DFT-r2SCAN run on weberite-type Na2NiAlF7 finished: maximum local spin moment = 1.724 Bohr magnetons [expt.: Na2NiAlF7 (phase not stated): ordered moment = 1.1 μB (for Ni, 4.2 K, neutron diffraction)]
DFT-PBEsol run on LiAgCl2(11-20) surface (R-3m, no. 166), d_slab = 5.6 Å finished: calculated bandgap energy = 2.22 eV
HSE06@PBE run on W3S4Se2 (Cm, no. 8), sheet, 2L (remark: doubtful) finished: valence band maximum below the vacuum level = 5.79 eV
DFT (LDA) run on rock-salt YN (Fm-3m), (001) surface, 4.9 Å film (remark: doubtful: it includes the strain energy of another functional's geometry) finished: surface formation energy = 1.22 J/m²
PET-OMAD-S (machine-learned potential) run on LaSbTe (P4/nmm), (100) surface, 8.8 Å film finished: surface formation energy = 0.57 J/m²
DFT-r2SCAN run on In3NAsSb (Cm, no. 8) finished: average nearest-neighbor distance around N (CN = 4) = 2.281 angstrom
DFT-r2SCAN run on B2 RuTi(110) surface, d_slab = 4.3 Å finished: ⟨d_NN⟩ = 2.516 angstrom, vertical distance between the film's topmost and bottommost nuclei = 2.091 angstrom, minimum interatomic distance = 2.516 angstrom
DFT (LDA) run on Rb2Sn2O3 (R-3m, no. 166) finished: formation energy per atom = -1.69 eV/atom
DFT-PBE run on double perovskite strontium magnesium tungstate (I4/m, no. 87) finished: atomic volume = 12.7 A^3/atom
B3LYP run on lead metastannate (Cmcm, no. 63), neutral antisite Pb on the Sn sublattice, cell size N_atoms = 30 finished: calculated max. energy gap near E_F = 3.170 eV, calculated ε(lowest unoccupied) − ε(highest occupied) = 3.170 eV [expt.: undoped PbSnO3 (Fd-3m): band gap = 2.8 eV (powder, UV-vis diffuse reflectance)]
HSE06@PBE run on BeCd2ZnSe4 (Pm) finished: calculated bandgap energy = 1.76 eV
EAM (force field) run on body-centered cubic niobium, neutral Nb self-interstitial, 32-atom host supercell, chemical potentials taken from the elemental phases finished: defect formation enthalpy ΔH_f = 4.66 eV
DFT-r2SCAN run on bcc molybdenum(110) surface, d_slab = 11.1 Å finished: mean density of states in a window of roughly ±0.2 eV centred on E_F = 0.736 states/eV per atom
DFT-PBE run on CaCuF4 (I4/mcm, no. 140) finished: lattice parameter along the a axis = 5.483 angstrom, unit cell dimension c = 10.42 angstrom [expt.: a = 5.377, c = 10.32 Å (diffraction)]
PET-OMat-S (machine-learned potential) run on Cs3As2I9 (P-3m1, no. 164) finished: atomic volume = 46.1 A^3/atom
DFT (LDA) run on WMoGeSi3 (P4mm), neutral Si-on-Ge antisite, 24-atom cell finished: average outward breathing displacement of the defect's nearest neighbours = -0.020 angstrom, maximum displacement of a host atom from its unrelaxed position = 0.025 angstrom